First-principles data

Crystal & Space group & Case & Method & Remark & Result & experiment \\
\hline
TaNbP2 & Imm2 & - & PET-OMAD-S (machine-learned potential) & - & frequency of the lowest Γ-point optical mode (negative values denote imaginary frequencies) 146.2 cm⁻¹ & - \\
HfZrTa₂Se₈ & P2/m & (001) biaxial strain, ε = +3% & rev-vdW-DF2 & - & average volume per atom 24.3 Å³ per atom & - \\
Co₂Cu₃Al₂ & R3m & (0001) biaxial strain, ε = +0.5% & GGA-PBEsol & - & DOS near E_F (about ±0.2 eV) 0.757 states/eV per atom; spin polarisation near the Fermi level -49.36 %; max. atomic spin moment m_s 1.623 μB; strain-induced change in total energy 0.531 meV per atom; mean biaxial stress (tension positive) 1.525 GPa & - \\
InSb & P6₃mc & cell parameters taken from GaSb & BLYP & - & elastic stiffness constant C44 13.06 GPa; VRH Poisson's ratio 0.393; longitudinal wave velocity of the polycrystalline aggregate 3.826 km/s; transverse elastic wave velocity in the polycrystal 1.609 km/s; elastic Debye temperature θ_D 170.3 K & unstrained InSb (F-43m): Poisson's ratio 0.298 (isotropic average of measured elastic constants), longitudinal speed of sound 3.66 km/s (298 K), transverse speed of sound 1.91 km/s (293 K), Debye temperature 202 K \\
WAg & Pm3̄m & - & r2SCAN+rVV10 & - & average volume per atom 16.2 Å³ per atom & - \\
alpha-Fe₂O₃ & - & - & MACE-MPA-0 (machine-learned potential) & - & average volume per atom 10.9 Å³ per atom & volume 10.09 Å³/atom (diffraction) \\
PbGe₅C₂ & P3m1 & - & GFN1-xTB (tight binding) & - & average volume per atom 19.4 Å³ per atom & - \\
SnC & P-6m2 & - & r2SCAN+rVV10 & - & calculated E_gap 0.00 eV & - \\
Cd₄SSe₂Te & Cm & -3% uniaxial strain parallel to [010] & GGA-PBE & doubtful: the gap is so narrow that the bands may be inverted & electron band mass 0.06 m_0 & - \\
Bi₂RuGaO₆ & P4/mmm & at 8 GPa & GGA-PBE & - & magnetic moment 0.11 μ_B/atom & - \\
magnesite (MgCO₃) & R3̄c & (112̄0) biaxial strain, ε = +3% & GGA-PBE & - & strain-induced change in total energy 9.888 meV per atom; mean biaxial stress (tension positive) 5.486 GPa & - \\
Pt₂Pb₇Sn & Cm & (001) biaxial strain, ε = -1% & PET-OMAD-S (machine-learned potential) & - & average volume per atom 26.3 Å³ per atom & - \\
HfNi₂Sb & P6₃/mmc & - & GGA-PBEsol & - & average volume per atom 15.3 Å³ per atom & - \\
fluorite-type NiSi₂ & - & - & PET-OMAD-S (machine-learned potential) & without LO-TO splitting & ω_max(Γ) 315 cm⁻¹ & - \\
NaAgO & P4/mmm & - & GGA-PBE & - & average volume per atom 16.3 Å³ per atom & NaAgO (I-4m2): volume 17.37 Å³/atom (diffraction) \\
Sc₄MnRu₆Ge₆ & Im3̄m & - & GGA-PBE & - & magnetic moment 0.16 μ_B/atom & - \\
HfNb₂VC₄ & R3m & - & optB88-vdW & - & DOS near E_F (about ±0.2 eV) 0.428 states/eV per atom & - \\
27R-SiC & R3m & - & GGA-PBE & - & calculated E_gap 2.02 eV & SiC (6H, P63mc): band gap 3.05 eV (298 K) \\
Cd₇Se₂Te₅ & R3m & - & Stillinger-Weber (force field) & - & Hill-averaged shear modulus G_H 22.29 GPa; Young's modulus E in the Hill approximation 57.49 GPa; elastic stiffness constant C11 77.45 GPa; elastic stiffness constant C12 30.96 GPa; elastic stiffness constant C13 28.03 GPa; elastic stiffness constant C33 80.66 GPa & - \\
Si₃GeO₈ & Pmmm & under uniaxial strain of +1.5% in the [100] direction, other dimensions fixed & DFT-LDA & - & harmonic average of the effective mass of holes over crystal directions 1.253 m_0 & - \\
Mo₃SSe₃Te₂ & - & freestanding sheet, under an in-plane biaxial strain of -0.5% & DFT-LDA & - & calculated E_gap 1.43 eV & - \\
In₃P₂As & P3m1 & (0001) biaxial strain, ε = -1% & r²SCAN & - & perpendicular strain ε_⊥ along the (0001) normal 0.580 % & - \\
3R-MoSSe & R3m & - & PET-OMAD-S+D3(BJ) (machine-learned potential) & - & average volume per atom 17.3 Å³ per atom & - \\
Mg2CdZnS4 & Cm & - & DFT-LDA & - & harmonic average of the effective mass of holes over crystal directions 0.500 m_0 & - \\